Simulation summary

Within r2SCAN, Cd4Zn4S7Se [P3m1] is found to have a V/N of 22.7 A^3/atom.
Within SevenNet-0 (machine-learned potential), orthorhombic TaNb3V4Al4 [Pmm2] (remark: doubtful: it relaxed to a cell whose proportions differ from the given one's by over 8%) is found to have a V/N of 15.8 A^3/atom.
Within r2SCAN, Al7As2Sb5 [R3m] (+1% uniaxial strain along [11-20]) is found to have a V/N of 27.7 A^3/atom.
Within PET-MAD-S 1.6 (machine-learned potential), trigonal NaHf2N3 [P-3m1] (+0.5% isotropic strain within the (0001) plane) is found to have a V/N of 12.6 A^3/atom.
Within HSE06, monoclinic Mg2Zn3S3Se2 [Cm] is found to have a V/N of 22.3 A^3/atom.
tetragonal Rb2ZnCl4 [I4/mmm] was studied in LDA, where its V/N equals 25.8 A^3/atom. When Rb2ZnCl4 (Pnma) is measured, the volume is 30.66 Å³/atom (diffraction).
Within HSE06+D3(BJ), trigonal Zr2Sn2PtS10 [P-3m1] (at a pressure of 1 GPa) is found to have a V/N of 20.2 A^3/atom.
orthorhombic Ge7C [Amm2] (+1.6% isotropic strain within the (001) plane) was studied in HSE06, where its V/N equals 20.4 A^3/atom.
hexagonal CuSc4C2S [P-6m2] was studied in PET-OMat-S (machine-learned potential), where its V/N equals 15.7 A^3/atom.
CePdP [P63/mmc] was studied in LDA, where its V/N equals 18.9 A^3/atom.
tetragonal CsK2OI [P4/mmm] was studied in r2SCAN, where its V/N equals 33.9 A^3/atom.
La2ScAu [P4mm] was studied in vdW-DF, where its V/N equals 29.6 A^3/atom.
Within LDA, orthorhombic SrH2 is found to have a V/N of 13.8 A^3/atom. In the lab, it shows a volume of 14.93 Å³/atom (293 K, diffraction).
rock-salt GaN [Fm-3m] (-1% uniaxial strain along [001]) was studied in PET-OMAD-S (machine-learned potential), where its V/N equals 9.4 A^3/atom. In the lab, unstrained GaN (P63mc) shows a volume of 11.52 Å³/atom (diffraction).
Within HSE06, C15 NaPt2 is found to have a V/N of 17.6 A^3/atom. In the lab, it shows a volume of 17.45 Å³/atom (diffraction).
CdScS2 [R-3m] was studied in SCAN, where its V/N equals 20.2 A^3/atom.